Calculated properties

| Crystal | Space group | Method | Result | observed |
|---|---|---|---|---|
| Ag6Mo10O33 | P-1, no. 2 | r2SCANh | high-frequency dielectric constant 4.52 | - |
| wurtzite GaN | P63mc | HSEsol | heat of formation -0.7 eV atom⁻¹ | formation enthalpy -160 kJ/mol, or -0.81 eV/atom (298 K, thermochemical tables) |
| villiaumite (NaF) | - | revPBE+D3 | high-frequency dielectric constant 1.85 | electronic permittivity 1.7 (table mostly at 300 K) |
| Tl3VS4 | I-43m | r2SCAN+rVV10 | binding energy per atom relative to free atoms 3.76 eV atom⁻¹ | - |